formula; symmetry; functional; result; lab value
Na2MgPdH4 (sodium magnesium palladium hydride); P4/mmm; r2SCANh; "calculated smallest valence-to-conduction band separation at the same k-point 1.24 eV; crystallographic density Dx 3.00 g/cm^3; energy above the convex hull of competing phases 79 meV atom⁻¹"; -
Tl2ThCl6 (thallium thorium chloride); C2/c; HSE06; calculated smallest valence-to-conduction band separation at the same k-point 4.92 eV; -
GeAsSe; Pnna; HSE06; calculated smallest valence-to-conduction band separation at the same k-point 2.38 eV; -
Cs3TiS4 (cesium titanium sulfide); Pmm2; HSE06; calculated smallest valence-to-conduction band separation at the same k-point 2.06 eV; -
Li2V5O12 (lithium vanadium oxide); P1; r2SCAN+U; calculated smallest valence-to-conduction band separation at the same k-point 0.90 eV; -
CsCl-type CsI; Pm-3m; PBEsol; "calculated smallest valence-to-conduction band separation at the same k-point 3.92 eV; calculated fundamental gap including spin–orbit effects 3.58 eV"; band gap = 6.2 eV, band gap = 6.2 eV
CsNa2AuO2; Pnnm; HSE06; calculated smallest valence-to-conduction band separation at the same k-point 3.18 eV; -
NaTl2AlF6 (sodium thallium aluminum fluoride); Fm-3m; HSE06; "calculated smallest valence-to-conduction band separation at the same k-point 5.68 eV; crystallographic density Dx 6.38 g/cm^3; energy above the convex hull of competing phases -15 meV atom⁻¹"; -